Q: What does DFT-LDA give for rubidium lithium iridium chloride (Rb$_{2}$LiIrCl$_{6}$) (I4/m, no. 87)?
A: The volume is 21.9 Å³ per atom.

Q: What does MACE-MPA-0 (machine-learned potential) give for vanadium niobium molybdenum phosphide (VNbMoP$_{3}$) (R3, no. 146)?
A: The volume is 14.4 Å³ per atom.

Task: estimate the GGA-PBEsol result for Cd$_{5}$HgSe$_{3}$Te$_{3}$ (P3m1, no. 156).
Answer: volume 31.2 Å³ per atom

Task: estimate the HSE result for KLiMgO2 (C2/m).
Answer: volume 13.0 Å³ per atom

Task: estimate the MACE-MPA-0 (machine-learned potential) result for barium lead oxide (BaPb$_{3}$O$_{4}$) (I4mm, no. 107).
Answer: volume 23.6 Å³ per atom

Q: What does r²SCAN give for cubic indium nitride?
A: The volume is 15.6 Å³ per atom.
In experiments on InN (P63mc), the volume is 15.39 Å³/atom (diffraction).

Task: estimate the r²SCAN result for Nb5Mo3 (P4/mmm) (-2% biaxial strain in the (100) plane).
Answer: volume 16.6 Å³ per atom

Task: estimate the HSEsol result for intermetallic CdPdAu$_{6}$ (I4/mmm, no. 139).
Answer: volume 16.8 Å³ per atom